Computed values

Cs2ZrAsF3 (P3m1) by DFT (r2SCAN) → ε_∞ 4.39, frequency of the lowest-lying optical mode -59 1/cm, max. Gamma-point phonon frequency (incl. LO/TO splitting) 533 1/cm, largest principal refractive index 2.54, largest principal component of the Born dynamical charge on zirconium 9.51 e
Na3NbO4 (sodium orthoniobate) (R3m) by DFT (r2SCAN) → ε_∞ 2.97, frequency of the lowest-lying optical mode -70 1/cm, max. Gamma-point phonon frequency (incl. LO/TO splitting) 800 1/cm
CaCd2As2 (P-3m1) by DFT (r2SCAN) → ε_∞ 11.63, lowest optical phonon frequency at Γ 65 1/cm, max. Gamma-point phonon frequency (incl. LO/TO splitting) 218 1/cm, mean wavenumber of the polar vibrational modes 149 1/cm
Li3Sb(BO3)2 (P2_1/c) by DFT (r2SCAN) → ε_∞ 3.71, lowest optical phonon frequency at Γ -155 1/cm, max. Gamma-point phonon frequency (incl. LO/TO splitting) 1370 1/cm
K3NaAu2As2 (P21/m) by DFT (r2SCAN) → ε_∞ 7.58
KMg2Cd2As3 (P-4m2) by DFT (r2SCAN) → ε_∞ 8.46, frequency of the lowest-lying optical mode 45 1/cm, max. Gamma-point phonon frequency (incl. LO/TO splitting) 284 1/cm, frequency of K vibrating in phase with its periodic images 67 1/cm
LiSbSe2 (R-3m) by DFT (r2SCAN) → ε_∞ 12.38, lowest optical phonon frequency at Γ -28 1/cm, max. Gamma-point phonon frequency (incl. LO/TO splitting) 301 1/cm
AgBiCdSe3 (Imm2) by DFT (r2SCAN) → ε_∞ 20.05
Sc(SCN)S (P21/m) by DFT (r2SCAN) → ε_∞ 4.45
TlSe-type thallium monosulfide by DFT (r2SCAN) → ε_∞ 8.53
K2SrBe2F8 (R-3m) by DFT (r2SCAN) → ε_∞ 2.04
Zn2P2S6 (zinc phosphorus trisulfide) (C2/m) by DFT (r2SCAN) → ε_∞ 6.06
TlCuSe (P4/nmm) by DFT (r2SCAN) → ε_∞ 14.29, lowest optical phonon frequency at Γ 14 1/cm, max. Gamma-point phonon frequency (incl. LO/TO splitting) 165 1/cm, mean wavenumber of the polar vibrational modes 60 1/cm
SrBiO2I (Cmcm) by hybrid DFT (HSE06) → ε_∞ 4.31, lowest optical phonon frequency at Γ 49 1/cm, max. Gamma-point phonon frequency (incl. LO/TO splitting) 578 1/cm
MgZrCl6 (Fm-3m) by DFT (r2SCAN) → ε_∞ 2.94, lowest optical phonon frequency at Γ -51 1/cm, max. Gamma-point phonon frequency (incl. LO/TO splitting) 384 1/cm
PbBi2S4 (Pnma) by DFT (r2SCAN) → ε_∞ 12.23, lowest optical phonon frequency at Γ 20 1/cm, max. Gamma-point phonon frequency (incl. LO/TO splitting) 301 1/cm, mean wavenumber of the polar vibrational modes 44 1/cm
BaGa2GeS6 (P1) by DFT (r2SCAN) → ε_∞ 5.42
Rb2AtI6Br (P1) by DFT (r2SCAN) → ε_∞ 4.50
CsLiMoO4 (lithium cesium molybdate) (I-4) by DFT (r2SCAN) → ε_∞ 2.58 [experiment: CsLiMoO4 (F-43m): electronic permittivity 2.47 (from refractive indices by prism coupling, on a single crystal)]
LiAlF4 (lithium tetrafluoroaluminate) (P4/mmm) by DFT (r2SCAN) → ε_∞ 1.63, lowest optical phonon frequency at Γ -147 1/cm, max. Gamma-point phonon frequency (incl. LO/TO splitting) 970 1/cm
CsAsO3 (Pma2) by DFT (r2SCAN) → ε_∞ 2.60, lowest optical phonon frequency at Γ -54 1/cm, max. Gamma-point phonon frequency (incl. LO/TO splitting) 990 1/cm
LuHfO3F (P-1) by DFT (r2SCAN) → ε_∞ 3.81, lowest optical phonon frequency at Γ 101 1/cm, max. Gamma-point phonon frequency (incl. LO/TO splitting) 763 1/cm, mean wavenumber of the polar vibrational modes 261 1/cm
Ba2ZrSeS3 (Immm) by DFT (r2SCAN) → ε_∞ 6.72
NH4Na2I3 (I-42m) by DFT (r2SCAN) → ε_∞ 3.06
BeAl2S4 (I-4) by hybrid DFT (HSE06) → ε_∞ 4.62, lowest optical phonon frequency at Γ 168 1/cm, max. Gamma-point phonon frequency (incl. LO/TO splitting) 598 1/cm, mean wavenumber of the polar vibrational modes 346 1/cm
SbSeI (P3m1) by DFT (r2SCAN) → ε_∞ 11.26
CaPbO2 (C2/c) by DFT (r2SCAN) → ε_∞ 5.87, frequency of the lowest-lying optical mode 61 1/cm, max. Gamma-point phonon frequency (incl. LO/TO splitting) 512 1/cm
perovskite BiRhO3 by DFT (r2SCAN) → ε_∞ 12.00, lowest optical phonon frequency at Γ 26 1/cm, max. Gamma-point phonon frequency (incl. LO/TO splitting) 583 1/cm, mean wavenumber of the polar vibrational modes 27 1/cm
KTaP2O6(P2O7) (P212121) by DFT (r2SCAN) → ε_∞ 2.73, lowest optical phonon frequency at Γ 32 1/cm, max. Gamma-point phonon frequency (incl. LO/TO splitting) 1353 1/cm, mean wavenumber of the polar vibrational modes 217 1/cm
BaLa2BeO5 (I4/mcm) by DFT (r2SCAN) → ε_∞ 4.41, lowest optical phonon frequency at Γ 50 1/cm, max. Gamma-point phonon frequency (incl. LO/TO splitting) 744 1/cm, mean wavenumber of the polar vibrational modes 190 1/cm
Cs2NbSCl5 (I4mm) by DFT (r2SCAN) → ε_∞ 3.30
Pb2SeBr2 (Pnma) by DFT (r2SCAN) → ε_∞ 7.48